DFT results

compound & space group & system & theory & remark & result & lab value \\
\hline
trigonal NbMoSe$_{3}$Te & P3m1 & -2% (0001) biaxial strain & MS1 & - & mean density of states in a window of roughly ±0.2 eV centred on E$_{F}$ 0.532 states/eV per atom & - \\
Al3GaTe2SeS & Cm & - & optB86b-vdW & - & computed energy band gap 1.04 eV & - \\
orthorhombic Ru$_{5}$Ag$_{3}$ & Amm2 & - & r2SCAN & - & mean density of states in a window of roughly ±0.2 eV centred on E$_{F}$ 1.018 states/eV per atom & - \\
orthorhombic Si$_{3}$GeS$_{4}$Se$_{4}$ & Imm2 & - & r2SCAN+D3(BJ) & - & average volume per atom 25.1 A^3/atom & - \\
phase III KNO$_{3}$ & - & +1% (10$\bar{1}$0) biaxial strain & PBEsol & - & average volume per atom 15.5 A^3/atom & unstrained KNO3 (R3m): volume = 15.92 Å³/atom (diffraction) \\
hexagonal BaPdIn & P$\bar{6}$m2 & - & r2SCAN & - & (ρλ)_ab 15.19 10⁻¹⁶ Ω m²; product of resistivity and electron mean free path along the c direction 16.65 10⁻¹⁶ Ω m² & - \\
YZrSn4 & F-43m & - & rSCAN & - & computed energy band gap 0.00 eV & - \\
monoclinic Rb$_{2}$AuCuSe$_{2}$ & C2/m & ε_[100] = +2%, uniaxial & HSE06 & - & computed lowest direct bandgap 2.369 eV & - \\
orthorhombic BaAg$_{2}$MoS$_{4}$ & I222 & - & r2SCAN & not the ground state; without LO-TO splitting & highest-frequency Γ mode without LO–TO splitting 379 cm-1 & - \\
tetragonal NaAg$_{3}$Cl$_{3}$Br & P4/mmm & - & PBEsol & - & computed energy band gap 0.64 eV & - \\
tetragonal Rb$_{2}$Mg$_{2}$PSb & P4mm & - & PET-MAD-S 1.6 (machine-learned potential) & - & second-order elastic constant C$_{44}$ 13.26 GPa; Poisson's ratio (Voigt–Reuss–Hill average) 0.209; longitudinal sound velocity v$_{l}$ (polycrystalline) 3.794 km s⁻¹; transverse acoustic velocity v$_{T}$ in polycrystalline form 2.302 km s⁻¹; Debye temperature Θ$_{D}$ from the average sound velocity 243.3 K & - \\
V2AlC MAX phase & P63/mmc & - & PET-MAD-S 1.6 (machine-learned potential) & - & average volume per atom 11.8 A^3/atom & - \\
trigonal BaCdO$_{2}$ & P3$_{1}$21 & - & HSE06 & - & average volume per atom 19.7 A^3/atom & BaCdO2 (Pnma): volume = 16.86 Å³/atom (diffraction) \\
rhombohedral Ba$_{2}$CuO$_{2}$F & R$\bar{3}$m & +2% biaxial strain in (0001), no Poisson relaxation & RS-DDH & - & computed energy band gap 4.83 eV & - \\
tetragonal BaSrCl$_{4}$ & P4/nmm & (2+2) SL & PBEsol & - & formation energy -2.59 eV per atom & - \\
Y2BiSbSe6 & Pm & - & PBEsol & - & transverse acoustic velocity v$_{T}$ in polycrystalline form 1.961 km s⁻¹; Debye temperature Θ$_{D}$ from the average sound velocity 220.8 K & - \\